DFT results

tetragonal BiNbO4 in I41/a by MACE-MPA-0 (machine-learned potential) (remark: without LO-TO splitting) → maximum zone-center phonon frequency (no LO-TO splitting) 722 cm^-1; vs experiment: BiNbO4 (Pnna): highest zone-centre phonon 894 cm⁻¹ (powder, Raman scattering at room temperature)